Simulation summary

Task: estimate the r2SCAN+U result for a (001)-oriented surface of monoclinic Mg<sub>2</sub>Ni<sub>3</sub>O<sub>8</sub> (magnesium nickel oxide) in C2/m, #12 (O-terminated, with O and 2 Ni beneath, from the bulk band edges).
Answer: ionization energy 7.60 eV

Task: estimate the r2SCAN with HSE06 band edges result for a Co<sub>Zr</sub> center in triclinic Zr<sub>2</sub>ON<sub>2</sub> in P1, #1 (1a (0.53, 0.27, 0.33), allowed μ<sub>i</sub> giving the lowest defect ΔH<sub>f</sub>).
Answer: formation energy with Fermi level in mid gap 4.34 eV

Task: estimate the DFT-HSE06 result for a (132)-oriented surface of orthorhombic Cd<sub>3</sub>TeS<sub>2</sub> in Fdd2, #43 (Cd<sub>3</sub>TeS<sub>2</sub>-terminated, with Cd<sub>3</sub>TeS<sub>2</sub> beneath, from the bulk band edges).
Answer: electron affinity 4.44 eV

Task: estimate the r2SCAN with HSE06 band edges result for a N<sub>O</sub> center in orthorhombic GaAlO<sub>3</sub> (gallium aluminum oxide) in Pna2<sub>1</sub>, #33 (4a site at (0.02, 0.68, 0.06)).
Answer: unpaired electrons (charge +1) 2, unpaired electrons (charge 0) 1 and unpaired electrons (charge -1) 0.00

Task: estimate the DFT-HSE06 result for S vacancy in La5O2NS4 in C2/m (site 4i at 0.34 0 0.76) (remark: further charges may be stable).
Answer: transition level above valence band (+2/+1) 1.45 eV and transition level below conduction band (+2/+1) 0.82 eV

Q: What does DD-RSH-CAM give for a F<sub>Se</sub> center in cinnabar-type HgSe?
A: The transition level above valence band (+1/-1) is 1.25 eV and the transition level below conduction band (+1/-1) is 0.24 eV.

Q: What does DFT-r2SCAN give for a self-trapped hole (STH) in tetragonal LiCuO (lithium copper oxide) in I4/mmm, #139 (remark: no self-trapped carrier was found)?
A: The trapping energy is 0.00 eV.

Task: estimate the DFT-HSE06 result for vanadium replacing Si adjacent to a C interstitial in 4H-SiC.
Answer: transition level above valence band (0/-1) 2.00 eV and transition level below conduction band (0/-1) 1.14 eV

Q: What does DFT-HSE06 give for the Mg<sub>Hf</sub>-Mg<sub>Hf</sub> complex in monoclinic HfZrO<sub>4</sub> (hafnium zirconium oxide) in Pc, #7 (modeled as an ordered alloy) (remark: the host may rearrange around Mg_Hf–Mg_Hf(0); the host may rearrange around Mg_Hf(0))?
A: The binding energy (positive if they attract) (between neutral defects) is 1.95 eV.

Q: What does DFT-r2SCAN give for M-YTaO<sub>4</sub>?
A: The energy above hull is 0.0 meV/atom, the cohesive energy is 7.47 eV/atom, the density is 7.54 g/cm³ and the formation energy with spin-orbit coupling is -3.557 eV/atom.
Measurements on it find a formation enthalpy of -3.571 eV/atom (powder, 298 K, oxide melt solution calorimetry). Measurements on YTaO4 (phase not stated) find a density of 7.5 g/cm³ (Nb-activated phosphor).

Q: What does DFT-r2SCAN give for a (011)-oriented surface of orthorhombic BaAgP<sub>3</sub>O<sub>9</sub> in P2<sub>1</sub>2<sub>1</sub>2<sub>1</sub>, #19 (BaO-terminated, with O beneath, from the bulk band edges)?
A: The electron affinity is 1.71 eV.

Task: estimate the r2SCAN with HSE06 band edges result for F on O's site in BaAl2Ge2O8 in C2/c (site 8f at 0.05 0.12 0.99, in the growth that favours it most).
Answer: formation energy with Fermi level in mid gap 0.85 eV

Task: estimate the r2SCAN+rVV10 with HSE06 band edges result for a Va<sub>P</sub> center in monoclinic Zn<sub>2</sub>Sn<sub>2</sub>As<sub>3</sub>P in C2, #5 (remark: further charges may be stable).
Answer: emission width at 300 K (hole capture at charge -1) 0.20 eV

Q: What does r2SCAN with HSE06 band edges give for a Nb<sub>Zr</sub> center in perovskite CaZrS<sub>3</sub> in Pnma, #62 (remark: further charges may be stable)?
A: The transition level above valence band (+1/0) is 1.44 eV, the transition level below conduction band (+1/0) is 0.59 eV, the transition level above valence band (-1/-2) is 2.02 eV and the transition level below conduction band (-1/-2) is 0.01 eV.

Q: What does DFT-r2SCAN give for the (101) surface of Y2Be2GeO7 in P-421m (ending in BeO (out of BeO2) over O (out of BeO2) and YO)?
A: The filled surface states above valence top is 1.06 eV, the empty surface states below conduction bottom is 0.31 eV and the tensile surface stress averaged over directions is -0.9 N/m.

Task: estimate the DFT-r2SCAN result for the (101) surface of ScMg2Rh in I4/mmm (ending in Sc over Rh).
Answer: work function 3.25 eV